ordered YSc0.5Al0.5N2 [R3m], (11-20) slab, film thickness 6.6 Å by PBE -> calculated energy band gap 1.22 eV
CrSiTe3 [R-3], nanosheet, 1-layer by vdW-DF-cx -> calculated energy band gap 0.54 eV [expt.: bulk CrSiTe3 (layered rhombohedral R-3): band gap 0.4 eV (single crystal, 300 K, UV-visible absorption)]
TiO, (10-11) film, about 7 Å thick, with Se for the outermost O by HSE03 -> calculated energy band gap 0.00 eV
YAs, (001) thin film, approximately 12 Å thick, with Lu on the outermost Y sites by PBEsol -> calculated energy band gap 0.00 eV
spinel Cr2CdS4 [Fd-3m] by PBE -> calculated energy band gap 0.50 eV [expt.: optical gap 1.57 eV (optical absorption edge at room temperature)]
ordered InP0.5As0.5 [P3m1] by HSE03 -> calculated energy band gap 0.52 eV
In2Cu3ScO6 [C2/m], (0 1 0) slab, film thickness 14.8 Å by HSE06 -> calculated energy band gap 1.73 eV
SiO2 [C2221] by HSEsol -> calculated energy band gap 7.49 eV [expt.: SiO2 (phase not stated): band gap 9.0 eV (300 K)]
Cu2AuTi [P4/mmm], (1 1 0) slab, film thickness 6.7 Å by BLYP -> calculated energy band gap 0.00 eV
TiNi4Si3 [R3] by AM05 -> calculated energy band gap 0.00 eV
ordered In0.5Ga0.5AlO3 [R3] by GW (G0W0@PBE) -> calculated energy band gap 5.16 eV
GeBi2S2Te2 [R3m], nanosheet, 1-layer by HSE06 (remark: doubtful: the step to a band edge, which was taken from another method's bands, may not hold here) -> calculated energy band gap 0.31 eV
zinc-blende CdSe by LDA -> calculated energy band gap 0.25 eV [expt.: band gap 1.7 eV (zincblende, 300 K)]
rock-salt TiN [Fm-3m], (001) surface, 8.5 Å film by revPBE -> calculated energy band gap 0.00 eV [expt.: bulk TiN (rock-salt (B1), Fm-3m): band gap 0 eV (a metal, no gap)]
TiHf2S6 [C2/m] by HSE06 -> calculated energy band gap 1.31 eV
Al2InP3 [P3m1], (11-20) slab, film thickness 4.0 Å by HSEsol -> calculated energy band gap 2.81 eV
GaS, nanosheet by HSEsol -> calculated energy band gap 3.29 eV
TaTe4, (110) thin film, ca. 9 Å thick by optB88-vdW -> calculated energy band gap 0.00 eV
ordered K0.5Na0.5GaTe2 [I422] by GW (G0W0@PBE) -> calculated energy band gap 1.10 eV
BiSbTe3 [P2/m], nanosheet, layer count 2 by PBE -> calculated energy band gap 0.46 eV
Si2N2O [Cmc21], (0 1 0) slab, film thickness 8.3 Å by HSE06@PBE -> calculated energy band gap 4.50 eV
CdI2-type HfSe2, nanosheet, layer count 3 by r2SCAN -> calculated energy band gap 0.70 eV [expt.: bulk HfSe2 (P-3m1): band gap 1.13 eV]
KCsSe [F-43m], (1 1 0) slab, film thickness 14.2 Å by WC -> calculated energy band gap 1.67 eV
monoclinic InSe [C2/m] by LDA -> calculated energy band gap 0.47 eV [expt.: InSe (γ): band gap 1.25 eV (direct, bulk)]